Within r2SCAN+D3(BJ), bcc argon is found to have a volume of 38.1 Å³ per atom.

Within r2SCAN, Ta5 Ti2 (#139) is found to have a volume of 17.9 Å³ per atom.

Ca1 Co1 Ni1 Si2 (#82) was studied in r2SCAN, where its volume equals 15.0 Å³ per atom.

zinc-blende beryllium monosulfide (biaxial ε_∥ = -1%, (001) plane) was studied in PBEsol, where its volume equals 14.0 Å³ per atom.

Within HSE06+D3, benchrotrene (C9H6CrO3) (#11) (at 1 gigapascals) is found to have a volume of 10.4 Å³ per atom. Experiment gives C9H6CrO3 (P21/m) at ambient pressure a volume of 11.10 Å³/atom (100 K, diffraction).

As1 Pd1 Yb1 (#189) (at 6 gigapascals) was studied in r2SCAN (remark: doubtful: the pseudopotential, basis or grid may have caused an error), where its volume equals 17.8 Å³ per atom.

Within PBEsol, Ag1 Au7 Co1 Sn3 (#44) is found to have a volume of 17.7 Å³ per atom.

Bi3 K1 Mg4 (#123) was studied in PBEsol, where its volume equals 31.2 Å³ per atom.

Within r2SCAN, Mg2 Mn2 S3 Se1 (#8) (+3% [001] uniaxial strain) is found to have a volume of 23.2 Å³ per atom.

Co6 Pd1 Pt5 (#71) was studied in PET-OMat-S (machine-learned potential), where its volume equals 13.4 Å³ per atom.

La2FeIr4Ga3 (P-4m2) was studied in r2SCAN (remark: not the ground state), where its volume equals 18.7 Å³ per atom.

Within r2SCAN, Hg3 Mg5 S7 Se1 (#156) (biaxial ε_∥ = +1%, (0001) plane) is found to have a volume of 24.6 Å³ per atom.

Mo3 Ru4 Ti1 (#139) was studied in HSE06, where its volume equals 14.5 Å³ per atom.

C5H8N4O4 (#9) (at 6 gigapascals) was studied in r2SCAN+D3(BJ), where its volume equals 7.6 Å³ per atom. In the lab, C5H8N4O4 (Cc) at ambient pressure shows a volume of 9.56 Å³/atom (293 K, diffraction).

Within HSE06+D3(BJ), C4H9P7 (#11) is found to have a volume of 14.3 Å³ per atom.

Ga4SbBi3 (P-43m) was studied in PET-MAD-S 1.6 (machine-learned potential), where its volume equals 31.3 Å³ per atom.

Within PBEsol, As1 Se1 U1 (#129) is found to have a volume of 20.9 Å³ per atom. As measured, As1 Se1 U1 (P4/nmm) has a volume of 22.11 Å³/atom (diffraction).

Within PBEsol, CsCl-type IrAl (biaxial ε_∥ = +0.75%, (111) plane) is found to have a volume of 13.5 Å³ per atom.

Cl2 Nb1 S1 (#5) was studied in PET-OMAD-S+D3(BJ) (machine-learned potential), where its volume equals 21.4 Å³ per atom.

Within BEEF-vdW, Se1 Sn1 Ti1 (#129) is found to have a volume of 20.9 Å³ per atom.

Within PBEsol, Cd1 Hg2 Mg1 Te4 (#121) is found to have a volume of 34.2 Å³ per atom.

Pt2 S6 Se1 Te1 Ti2 (#1) was studied in rVV10, where its volume equals 20.9 Å³ per atom.

Al6 Cu1 Ir2 Pt3 (#65) was studied in PET-OMat-S (machine-learned potential), where its volume equals 14.2 Å³ per atom.

Within r2SCAN, tungsten silicide (WSi2) (#63) is found to have a volume of 13.7 Å³ per atom. Experimentally, WSi2 (I4/mmm) has a volume of 13.48 Å³/atom (diffraction).

Ir1 Ti2 (#227) (biaxial ε_∥ = +2.4%, (111) plane) was studied in PET-OMAD-S (machine-learned potential), where its volume equals 16.3 Å³ per atom.

Within EAM (force field), FePdNi4 (C2/m) is found to have a volume of 11.8 Å³ per atom.

Within PBEsol, Cu3 Pd1 Sr4 (#25) is found to have a volume of 26.9 Å³ per atom.

Mg3NiAu2 (P4/mmm) was studied in PBEsol, where its volume equals 16.1 Å³ per atom.

Mg3CoAu2 (P4/mmm) was studied in PET-OMat-S (machine-learned potential), where its volume equals 16.6 Å³ per atom.

Mg1 O4 Ti2 (#227) (biaxial ε_∥ = -1.2%, (111) plane) was studied in PET-OMat-S (machine-learned potential), where its volume equals 11.0 Å³ per atom.

Within PBEsol, Co6 Ni1 Ti5 (#71) (at 4.5 gigapascals) is found to have a volume of 11.8 Å³ per atom.

Within PET-OMAD-S+D3(BJ) (machine-learned potential), Al1 Cu1 Hg2 Te4 (#31) (-3% [100] uniaxial strain) is found to have a volume of 29.1 Å³ per atom.